DFT results

crystal & symmetry & theory & remark & formation energy [eV atom⁻¹] & lab value \\
\hline
Al4N3As & R-3m & HSE06 & - & -0.75 & - \\
β-Al2TiO5 & Cmcm & r²SCAN+D3(BJ) & - & -3.32 & formation enthalpy -2625.5 kJ/mol (298 K) \\
YSc$_2$Ga$_2$N$_5$ & R-3m & r²SCAN+D3(BJ) & - & -1.34 & - \\
Al$_3$NPAs & P3m1 & r²SCAN+D4 & - & -0.63 & - \\
PNO & I212121 & PBEsol & - & -1.27 & PNO (alloy, I-42d): formation enthalpy -371.7 kJ/mol, or -1.284 eV/atom (298 K, high-temperature solution calorimetry in sodium molybdate melt) \\
Ge$_3$S$_2$Te & P-3m1 & PBEsol & - & -0.19 & - \\
Al$_5$N$_3$PAs & Imm2 & vdW-DF-cx & doubtful: it includes the strain energy of another functional's geometry & -0.94 & - \\
KMg4Sb3 & R-3m & r²SCAN+D4 & - & -0.59 & - \\
FeRuGa6 & Pmn21 & PET-OMat-S+D3(BJ) (machine-learned potential) & - & -0.29 & - \\
TiVWN$_3$ & P-6 & RPA@r²SCAN & - & -1.10 & - \\
MgCdZn$_2$Se$_2$S$_2$ & C2 & WC & doubtful: it includes the strain energy of another functional's geometry & -0.84 & - \\
SrAl$_2$Se$_4$ & Cccm & r²SCAN+D3(BJ)-ATM & - & -1.48 & - \\
Lu$_3$ZrO & Pm-3m & LDA & - & -1.24 & - \\
AgCd$_2$InSe$_2$S$_2$ & Fmm2 & r2SCAN & - & -0.68 & - \\
scheelite-type YAsO$_4$ & I4$_1$/a & PBEsol & - & -2.48 & - \\
Li$_2$CrOBr$_5$ & Cm & PBEsol & - & -1.20 & - \\
Pt2S3Te & P3m1 & rev-vdW-DF2 & - & -0.43 & - \\
VRuAgAu & Pmmm & r2SCAN & doubtful & 0.14 & - \\
BaMgPd$_2$Zn & I-4m2 & AM05 & doubtful: it includes the strain energy of another functional's geometry & -0.48 & - \\
BeCdZn$_2$Te$_4$ & R3m & r²SCAN+D3(BJ)-ATM+SOC & - & -0.46 & - \\
MoPtSe$_4$ & P-6m2 & mBEEF & doubtful: it includes the strain energy of another functional's geometry & -0.18 & - \\
Ta$_2$O$_5$ & Pbam & LDA & - & -3.05 & Ta2O5 (phase not stated): formation enthalpy -489 kcal/mol (298 K) \\
Ag2Cu & I4/mcm & PBEsol & - & 0.12 & - \\
IrPt$_2$ & P-3m1 & RPA@r²SCAN & - & 0.06 & - \\